DFT results

## AgNaBeSiSe$_4$ [I$\bar{4}$, no. 82]
GGA-PBEsol results
θ$_D$ from the mean sound velocity: 199.9 K

## ordered Ba0.5Sr0.5AgP [No. 164]
vdW-DF2 results
remark: without LO-TO splitting
top zone-centre optical mode: 185 cm-1

## Fe$_2$Na$_2$OSe$_2$ [I4/mmm, no. 139]
GGA-PBEsol results
elastic constant C$_{13}$: 21.92 GPa
elastic constant C$_{33}$: 72.11 GPa
elastic constant C$_{44}$: 19.39 GPa
highest spin moment of any atom: 3.126 μ_B
ν (Hill average): 0.258
longitudinal wave speed c$_L$ in a polycrystal: 4.240 km/s
expt.: ordered moment = 3 μB (powder, for Fe, 57Fe Mössbauer hyperfine field extrapolated to 0 K)

## HfZr3C4 [Cmmm]
GGA-PBEsol results
bulk resistivity at room temperature: 16.1 uOhm cm

## CaHfO3 [R3c]
GGA-PBEsol results
remark: doubtful: two programs disagree under PBEsol; without LO-TO splitting
top zone-centre optical mode: 782 cm-1

## Ga$_2$AgGe [P4/mmm, no. 123]
PET-OMat-S (machine-learned potential) results
remark: doubtful: it relaxed to a cell whose proportions differ from the given one's by over 8%
lowest Γ-point phonon frequency excluding acoustic modes (imaginary reported as negative): 10.87 cm-1

## Mg$_2$AsPS$_6$ [R3, no. 146]
r2SCAN+D3(BJ) results
m$_h$* (harmonic average over directions): 1.082 m0
G$_H$: 20.77 GPa
Young's modulus (Voigt–Reuss–Hill average): 51.07 GPa
elastic constant C$_{11}$: 112.7 GPa
elastic constant C$_{12}$: 26.78 GPa

## Sr$_2$BaSiO$_5$ [Fmmm, no. 69]
HSE results
remark: doubtful: it includes the strain energy of another functional's geometry
ΔE$_{mix}$ vs. I4/mcm Ba$_3$SiO$_5$ and I4/mcm Sr$_3$SiO$_5$: 44.47 meV atom⁻¹

## CuTi$_4$Sc [P4/mmm, no. 123]
MS0 results
D(E) averaged from about 0.2 eV below to about 0.2 eV above E$_F$: 0.807 states/eV per atom

## SrMg3SnN4 [Cm]
r²SCAN results
remark: without LO-TO splitting
top zone-centre optical mode: 714 cm-1

## Zn$_3$Mg$_2$Se$_3$TeS [Cm, no. 8]
HSE results
theoretical E$_g$ (direct): 2.173 eV

## ZnCd$_2$MgSe$_4$ [Cm, no. 8]
LDA results
m$_h$* (harmonic average over directions): 0.242 m0
ΔE$_{mix}$ vs. Cm Cd$_3$ZnSe$_4$ and Cm Mg$_3$ZnSe$_4$: 3.810 meV atom⁻¹

## InAl3P4 [R3m]
r²SCAN results
remark: doubtful
lattice thermal conductivity in the c direction at 300 K: 15.95 W m⁻¹ K⁻¹

## CaMnF6 [R-3m], on the lattice of SrMnF6
RS-DDH results
theoretical band gap E$_g$: 6.83 eV

## MnPd8 [I4/mmm]
GGA-PBEsol results
D(E) averaged from about 0.2 eV below to about 0.2 eV above E$_F$: 1.390 states/eV per atom
spin polarisation near the Fermi level: 13.74 %
G$_H$: 63.77 GPa
Young's modulus (Voigt–Reuss–Hill average): 172.3 GPa
elastic constant C$_{11}$: 300.1 GPa
elastic constant C$_{12}$: 107.8 GPa

## HfCu$_2$MgTe$_4$ [I$\bar{4}$2m, no. 121], (001) in-plane biaxial strain of -3%
r²SCAN results
a-axis lattice constant: 6.045 Å
length of lattice vector c: 12.78 Å
crystallographic density D$_x$: 5.975 g cm⁻³
average distance from each atom to its closest neighbor: 2.628 Å
shortest Hf–neighbor distance in the first coordination shell: 2.735 Å
longest Hf bond length in the first coordination shell: 2.735 Å

## SnTi$_4$GeAs$_2$Te$_4$ [I$\bar{4}$2m, no. 121], at a pressure of 4.5 GPa
r2SCAN+D3(BJ) results
theoretical band gap E$_g$: 0.00 eV

## Sn$_2$AgNi$_2$Pd [Cmmm, no. 65], (100) in-plane biaxial strain of +0.8%
HSE results
remark: without LO-TO splitting
top zone-centre optical mode: 239 cm-1

## antiperovskite Mg$_3$NBi, at a pressure of 5 GPa
r²SCAN results
remark: without LO-TO splitting
top zone-centre optical mode: 479 cm-1

## In$_4$NP$_2$As [Pm, no. 6]
PET-MAD-S 1.6 (machine-learned potential) results
θ$_D$ from the mean sound velocity: 285.6 K

## Sn$_2$TiHfC$_4$ [P3m1, no. 156]
r²SCAN results
crystallographic density D$_x$: 6.925 g cm⁻³
average distance from each atom to its closest neighbor: 2.123 Å
a-axis lattice constant: 3.521 Å
length of lattice vector c: 11.43 Å
mean Sn-site bond distance (CN = 4): 2.182 Å

## PtAu5 [Cmmm]
HISS results
D(E) averaged from about 0.2 eV below to about 0.2 eV above E$_F$: 0.243 states/eV per atom

## Ga$_2$MgSi$_2$ [I4/mmm, no. 139]
r²SCAN results
crystallographic density D$_x$: 3.937 g cm⁻³
average distance from each atom to its closest neighbor: 2.621 Å
a-axis lattice constant: 4.262 Å
length of lattice vector c: 10.21 Å
mean Si-site bond distance (CN = 8): 2.768 Å

## Lu2Hf2O7 [C2/m]
HSE results
remark: without LO-TO splitting
top zone-centre optical mode: 881 cm-1

## YIn$_2$Sc$_2$N$_5$ [R3m, no. 160]
PET-OMAD-S+D3(BJ) (machine-learned potential) results
formation enthalpy: -1.24 eV per atom

## BaAlIn3 [I4mm]
GGA-PBEsol results
bulk resistivity at room temperature: 21.6 uOhm cm

## VTi$_4$HfN$_6$ [P3m1, no. 156]
GGA-PBEsol results
formation enthalpy: -1.77 eV per atom

## CrSi2 [Fddd]
PET-OMat-S (machine-learned potential) results
G$_H$: 120.0 GPa
Young's modulus (Voigt–Reuss–Hill average): 298.8 GPa
ν (Hill average): 0.245
longitudinal wave speed c$_L$ in a polycrystal: 8.402 km/s
polycrystalline transverse sound velocity: 4.881 km/s
θ$_D$ from the mean sound velocity: 706.5 K
expt.: CrSi2 (P6222): shear modulus = 147 GPa, Young's modulus = 354.6 GPa (single crystal), Poisson's ratio = 0.18, Debye temperature = 793 K (single crystal, from elastic constants, from the single-crystal elastic constants of Nakamura)

## InAuLaGe$_2$ [I$\bar{4}$m2, no. 119], at the lattice parameters of LaAuAgGe$_2$
HSE12 results
D(E) averaged from about 0.2 eV below to about 0.2 eV above E$_F$: 0.353 states/eV per atom

## TaIr [P4/mmm], +0.5% uniaxial strain along [100]
HSE results
D(E) averaged from about 0.2 eV below to about 0.2 eV above E$_F$: 0.609 states/eV per atom
average v$_F$: 7.430 10⁵ m/s
energy relative to the unstrained structure: 0.139 meV atom⁻¹
axial stress under uniaxial loading (tensile positive): 1.452 GPa

## LaInSe2 [Pmn21]
LDA results
V/N: 25.4 Å³/atom

## SnCdSe [P3m1, no. 156]
GGA-PBEsol results
D(E) averaged from about 0.2 eV below to about 0.2 eV above E$_F$: 0.342 states/eV per atom
average v$_F$: 7.751 10⁵ m/s
G$_H$: 19.14 GPa
Young's modulus (Voigt–Reuss–Hill average): 50.74 GPa
elastic constant C$_{11}$: 73.20 GPa
elastic constant C$_{12}$: 23.02 GPa